Computed values

PET-OMAD-S (machine-learned potential) predicts that B3 AlP (remark: without LO-TO splitting) has a top zone-centre optical mode of 432 cm-1. As measured, it has a zone-centre TO phonon of 54.5 meV, or 440 cm⁻¹ (zincblende).
DFT (r2SCAN) predicts that Ti2CuAl (space group P4/mmm) has an elastic stiffness constant C33 of 177.5 GPa, an elastic stiffness constant C44 of 104.2 GPa, a Poisson's ratio (Voigt–Reuss–Hill average) of 0.294, a longitudinal acoustic velocity (polycrystalline average) of 6.415 km s⁻¹, a shear sound speed (polycrystalline) of 3.462 km s⁻¹ and a θ_D from elastic constants of 466.4 K.
DFT-PBE predicts that TiMoN2 (space group Imm2) has a polycrystalline shear modulus in the Voigt-Reuss-Hill approximation of 233.6 GPa, a Young's modulus (Voigt–Reuss–Hill average) of 561.5 GPa, a Poisson's ratio (Voigt–Reuss–Hill average) of 0.202, a longitudinal acoustic velocity (polycrystalline average) of 9.309 km s⁻¹, a shear sound speed (polycrystalline) of 5.690 km s⁻¹ and a θ_D from elastic constants of 871.5 K.
hybrid DFT (HSE06) gives rock-salt LiBr (space group Fm-3m) (10 GPa) a calculated band gap of 6.86 eV. In the lab, LiBr (rock salt, Fm-3m) at ambient pressure shows a band gap of 7.6 eV (mostly low-temperature values).
WC gives CaGe2 (space group I4/mmm) a D(E) averaged from about 0.2 eV below to about 0.2 eV above E_F of 0.493 states/eV per atom and an average Fermi velocity of 5.889 10⁵ m/s.
r2SCAN+rVV10 gives cubic SrF2 (space group Fm-3m) an average volume per atom of 16.0 A^3/atom. In the lab, it shows a volume of 16.26 Å³/atom (diffraction).
DFT (r2SCAN) predicts that rhombohedral Al4C3 (+1.6% axial strain in the [0001] direction) has an average volume per atom of 11.6 A^3/atom. Experiment gives unstrained Al4C3 (R-3m) a volume of 11.42 Å³/atom (diffraction).
DFT (r2SCAN) gives Hf2TaWN2 (space group P4mm) a D(E) averaged from about 0.2 eV below to about 0.2 eV above E_F of 0.802 states/eV per atom.
DFT-PBEsol gives ordered Ga0.5Al0.5Sb (space group I-42d) (remark: without LO-TO splitting) a top zone-centre optical mode of 313 cm-1.
DFT (LDA) gives TiS (space group P-6m2) a D(E) averaged from about 0.2 eV below to about 0.2 eV above E_F of 0.194 states/eV per atom and an average Fermi velocity of 2.288 10⁵ m/s.
PBEsol on HSE06 bands with spin–orbit coupling gives Ga2AlN3 (space group I-4m2) ((001) plane strained biaxially by +1%) an orientation-averaged electron mobility at 300 K of 1264 cm²/(V s), a μ_n (∥ strain plane, avg., 300 K) of 1261 cm²/(V s), an electron mobility perpendicular to the strained plane at 300 K of 1271 cm²/(V s), a directionally averaged hole mobility at 300 K of 52.23 cm²/(V s), an average μ_h in the strain plane at 300 K of 51.96 cm²/(V s) and a hole drift mobility perpendicular to the plane of strain (T = 300 K) of 52.77 cm²/(V s).
DFT-PBEsol gives Y3ScNi4Bi4 (space group P-43m) a polycrystalline shear modulus in the Voigt-Reuss-Hill approximation of 55.99 GPa, a Young's modulus (Voigt–Reuss–Hill average) of 139.6 GPa, a maximum zone-centre phonon frequency ω_max of the modelled cell of 202.2 cm-1, an energy of mixing ΔE_mix (reference states: YNiBi and ScNiBi, both in space group F-43m) of 9.434 meV/atom, a Poisson's ratio (Voigt–Reuss–Hill average) of 0.247 and a longitudinal acoustic velocity (polycrystalline average) of 4.301 km s⁻¹.
PET-OMAD-S (machine-learned potential) gives hcp Sc (space group P63/mmc) a polycrystalline shear modulus in the Voigt-Reuss-Hill approximation of 25.23 GPa, a Young's modulus (Voigt–Reuss–Hill average) of 64.49 GPa, an elastic stiffness constant C11 of 81.87 GPa, an elastic stiffness constant C12 of 30.79 GPa, an elastic stiffness constant C13 of 32.78 GPa and an elastic stiffness constant C33 of 78.96 GPa. Experiment gives it a shear modulus of 28.8 GPa (hcp, polycrystal), a Young's modulus of 74.4 GPa (α, 300 K), a C11 of 95 GPa, a C12 of 45.7 GPa (hcp, single crystal, 298 K), a C13 of 29.4 GPa (α, close-packed hexagonal, single crystal, 300 K) and a C33 of 106.9 GPa (α, hcp, 300 K).
HSE06@PBE predicts that ordered BeTe0.5S0.5 (space group P-4m2) has a calculated band gap of 2.31 eV.
DFT-PBEsol predicts that hcp Cd has a D(E) averaged from about 0.2 eV below to about 0.2 eV above E_F of 0.220 states/eV per atom, an average Fermi velocity of 14.26 10⁵ m/s, a ħω_p (directional average) of 8.044 eV, a bare in-plane plasma frequency ω_p,ab of 7.816 eV, a Drude plasma energy ħω_p along the c axis of 8.483 eV and a directionally averaged resistivity–mean free path product of 11.96 10⁻¹⁶ Ω m².
DFT-PBEsol predicts that fcc Ca has a bulk modulus of 18 GPa. As measured, Ca (Fm-3m) has a bulk modulus of 17.5 GPa (298 K).
DFT-PBEsol gives Mg2PI (space group R-3m) an elastic stiffness constant C13 of 20.96 GPa, an elastic stiffness constant C33 of 79.90 GPa, an elastic stiffness constant C44 of 16.10 GPa, a Poisson's ratio (Voigt–Reuss–Hill average) of 0.266, a longitudinal acoustic velocity (polycrystalline average) of 4.747 km s⁻¹ and a shear sound speed (polycrystalline) of 2.680 km s⁻¹.
DFT-PBEsol predicts that fluorite-type SrCl2 (space group Fm-3m) has a Poisson's ratio (Voigt–Reuss–Hill average) of 0.328, a longitudinal acoustic velocity (polycrystalline average) of 4.299 km s⁻¹, a shear sound speed (polycrystalline) of 2.178 km s⁻¹ and a θ_D from elastic constants of 240.9 K. When it is measured, the Poisson's ratio is 0.328 (fluorite, 300 K, Hill average from single-crystal constants, resonance), the longitudinal speed of sound is 4.3 km/s (195 K, orientational average), the transverse speed of sound is 2.116 km/s (fluorite) and the Debye temperature is 238.4 K (fluorite, 300 K, from elastic constants, Hill average from single-crystal constants).
DFT-PBE predicts that NaInO2 (space group P63/mmc) (on the lattice of CuInO2) has a harmonic mean of the directional hole effective masses of 3.140 mₑ.
HSE06@PBE predicts that HfSnSe4 (space group I-4) has a calculated lowest direct bandgap of 2.004 eV.
HSEsol gives tetragonal BaCu2S2 ((001) plane strained biaxially by +1%) a calculated band gap of 1.16 eV. Experiment gives unstrained BaCu2S2 (α, Pnma) a band gap of 2.3 eV.
DFT (r2SCAN) gives ZnIn2 (space group Fm-3m) an enthalpy of formation of -0.01 eV per atom.
WC gives ScAlAs2 (space group P3m1) (remark: doubtful) a harmonic mean of the directional hole effective masses of 2.015 mₑ.
PBEsol+SOC predicts that KSnSb (space group P6_3mc) has a calculated band gap of 0.17 eV. Measurements on KSnSb (P63mc) find a band gap of 0.54 eV (powder, diffuse reflectance).
DFT (LDA) gives rock-salt BaSe a bulk modulus of 44 GPa. In the lab, it shows a bulk modulus of 39.6 GPa (298 K, isothermal).
DFT-PBE predicts that ordered Si0.5Ge0.5 (space group Pmma) has an average volume per atom of 22.0 A^3/atom.
DFT (LDA) predicts that α-AlH3 has an average volume per atom of 7.8 A^3/atom. Measurements on AlH3 (Pnnm) find a volume of 9.52 Å³/atom (293 K, diffraction).
DFT (r2SCAN) predicts that rock-salt ZrN (space group Fm-3m) (+3.6% biaxial strain in the (001) plane) has a D(E) averaged from about 0.2 eV below to about 0.2 eV above E_F of 0.338 states/eV per atom, an average Fermi velocity of 9.936 10⁵ m/s, a ħω_p (directional average) of 8.494 eV, a bare in-plane plasma frequency ω_p,ab of 8.291 eV, a Drude plasma energy ħω_p along the c axis of 8.886 eV and a directionally averaged resistivity–mean free path product of 7.059 10⁻¹⁶ Ω m². In experiments on ZrN (Fm-3m), the plasma energy is 7.35 eV (film, 295 K, Drude-Lorentz fit to published optical spectra) and the plasma energy is 8.08 eV (film, Drude-Lorentz fit to a published dielectric function).
DFT-PBEsol predicts that Ba-I has a maximum zone-centre phonon frequency ω_max of the modelled cell of 74.70 cm-1, a Poisson's ratio (Voigt–Reuss–Hill average) of 0.222, a longitudinal acoustic velocity (polycrystalline average) of 2.122 km s⁻¹, a shear sound speed (polycrystalline) of 1.269 km s⁻¹ and a θ_D from elastic constants of 107.9 K. In the lab, it shows a Poisson's ratio of 0.28 (A2, 298 K), a longitudinal speed of sound of 2.16 km/s, a transverse speed of sound of 1.28 km/s and a Debye temperature of 110 K (compiled low-temperature limit).
DFT-PBEsol predicts that TiNbWAl5 (space group P4/mmm) has an elastic stiffness constant C33 of 206.8 GPa, an elastic stiffness constant C44 of 93.33 GPa and a Poisson's ratio (Voigt–Reuss–Hill average) of 0.303.
DFT-PBEsol predicts that CrB-type NiB (-3.6% biaxial strain in (100), no Poisson relaxation) has a mean distance to the closest neighbouring atom of 1.865 Å, a shortest B–X distance (X in the first shell) of 1.735 Å and a first-shell B bond distance (max.) of 1.735 Å.
DFT-PBEsol gives zinc-blende CdSe (space group F-43m) an average volume per atom of 28.2 A^3/atom. As measured, CdSe (P63mc) has a volume of 28.05 Å³/atom (diffraction).